Sc3As2Se in No. 12, C2/m site ordering; DFT-PBEsol; mean atomic volume 20 Å³/atom
KHgPS4 in No. 82; hybrid DFT (HSE06); mean atomic volume 30 Å³/atom
C10H6F6N2O2 in P-1; rVV10; mean atomic volume 10 Å³/atom [measured: volume = 10.64 Å³/atom (294 K, diffraction)]
InGaWO6 in No. 163; PET-OMat-S+D3(BJ) (machine-learned potential); mean atomic volume 12 Å³/atom
Pd5Cu in No. 65, (001) plane strained biaxially by +1.5%; MEAM (force field); mean atomic volume 14 Å³/atom
Hf2RuNiBi2 in No. 122; SevenNet-0 (machine-learned potential); mean atomic volume 21 Å³/atom
Hf4AuHgC2 in No. 187; DFT (r2SCAN); mean atomic volume 17 Å³/atom
Pd3Si4 in No. 12, (100) plane strained biaxially by +1%; SevenNet-0 (machine-learned potential); mean atomic volume 16 Å³/atom
Zn4CdS4Te in No. 87; SG4; mean atomic volume 18 Å³/atom
AgCo4Ni3 in P3m1; DFT-PBEsol; mean atomic volume 11 Å³/atom
Ti4MnAu3 in No. 123; DFT-PBEsol; mean atomic volume 15 Å³/atom
LiBiO3 in R3c; DFT-PBEsol; mean atomic volume 12 Å³/atom